formula; space group; system; expt.; functional; remark; theoretical band gap [eV]
monoclinic La2S3; No. 11; -; La2S3 (phase not stated): band gap 2.7 eV; PBEsol+D3(BJ); -; 0.86
trigonal AlSiP; No. 156; -; -; TASK; -; 1.66
tetragonal ordered PbSe0.5S0.5; No. 129; superlattice with a 2 + 2 repeat; PbSe0.5S0.5 (alloy, Fm-3m): band gap 0.33 eV (300 K); DFT-LDA; doubtful: the gap is so narrow that the bands may be crossed or inverted; 0.14
Ta3Te; Pm-3n; -; -; GGA-PBEsol; -; 0.00
orthorhombic ZrCoGe; No. 62; -; -; MS-B86bl; -; 0.00
hexagonal ordered Hf0.5Zr0.5N; No. 194; -; -; GGA-PBEsol; -; 0.00
orthorhombic Cs3CuAgI; No. 51; superlattice with a 2 + 2 repeat; -; GGA-PBEsol; -; 0.00
YTaO4; Cmc21; -; YTaO4 (phase not stated): optical gap 5.1 eV (undoped, absorption and luminescence spectra); GW (G₀W₀@r²SCAN); -; 5.44